DFT results

Q: What does DFT-PBEsol give for trigonal intermetallic AlAg (P3m1) (constrained to the AlCu lattice)?
A: The resistivity from phonons at 300 K (in the basal plane) is 5.955 μΩ cm, the resistivity from phonons at 300 K (along c) is 5.748 μΩ cm, the electron-phonon coupling constant λ is 0.306 and the electrons' mean free path at 300 K is 23.89 nm.

Q: What does DFT-PBEsol give for tetragonal hafnium germanide (Hf₂Ge) (I4/mcm) (+1.2% (001) biaxial strain) (remark: doubtful)?
A: The resistivity from phonons at 300 K (in the basal plane) is 40.54 μΩ cm, the resistivity from phonons at 300 K (along c) is 16.55 μΩ cm, the electron-phonon coupling constant λ is 0.306 and the electrons' mean free path at 300 K is 8.605 nm.
Experiment gives unstrained Hf2Ge (I4/mcm) a resistivity of 40 μΩ cm (polycrystal, 293 K, four-probe).